With r2SCAN meta-GGA, we obtain for Li2CrP2 in P63/mmc a cell volume per atom of 14.6 Å3/atom. Calculations on wurtzite CuCl in P6_3mc, no. 186 with r2SCAN meta-GGA yield a cell volume per atom of 19.2 Å3/atom. Experimentally, it has a volume of 21.25 Å³/atom (diffraction).